DFT results

[PET-MAD-S 1.6 (machine-learned potential)] hexagonal SrMgSi4 in P6/mmm, hexagonal: mean atomic volume = 19.5 A^3/atom
[r²SCAN] triclinic W3FeS4 in P-1, triclinic: mean atomic volume = 17.1 A^3/atom
[PET-OMAD-S (machine-learned potential)] orthorhombic W2B3 in Imm2, orthorhombic: mean atomic volume = 9.6 A^3/atom
[PBE0+SOC] monoclinic HgAl2Se2 in C2/m, monoclinic: mean atomic volume = 29.7 A^3/atom
[PBEsol] monoclinic TiGe2 in P2_1/m, monoclinic: mean atomic volume = 15.7 A^3/atom [experiment: TiGe2 (Fddd): volume = 15.97 Å³/atom (diffraction)]
[PET-OMat-S+D3(BJ) (machine-learned potential)] Ga4AlAsSb4 in Cm: mean atomic volume = 27.6 A^3/atom
[PBEsol] rhombohedral Au2Cu3InSn6 in R-3, rhombohedral: mean atomic volume = 21.2 A^3/atom
[PET-OMat-S (machine-learned potential)] monoclinic CsRbAg6Se4 in Cm, monoclinic: mean atomic volume = 26.6 A^3/atom
[r²SCAN] monoclinic YSc5Ni2Zn4 in C2/m, monoclinic: mean atomic volume = 18.1 A^3/atom
[r²SCAN] tetragonal CdZnTe2 in I-42d, tetragonal: mean atomic volume = 31.4 A^3/atom
[r²SCAN] monoclinic Cd2Hg2SeTe3 in Cm, monoclinic: mean atomic volume = 33.9 A^3/atom
[PET-OMAD-S (machine-learned potential)] tetragonal TiTa4Mo5 in P4/mmm, tetragonal: mean atomic volume = 16.1 A^3/atom
[r²SCAN] monoclinic Zn2Y3InGe2N8 in C2, monoclinic: mean atomic volume = 14.4 A^3/atom
[PBEsol] rhombohedral Zn3Al2Te6 in R3, rhombohedral: mean atomic volume = 29.5 A^3/atom
[HISS] Ti2V10Cr3Mo in Pmmm: mean atomic volume = 13.1 A^3/atom
[r2SCAN+rVV10] monoclinic In5N2As2Sb in Cm, monoclinic: mean atomic volume = 23.1 A^3/atom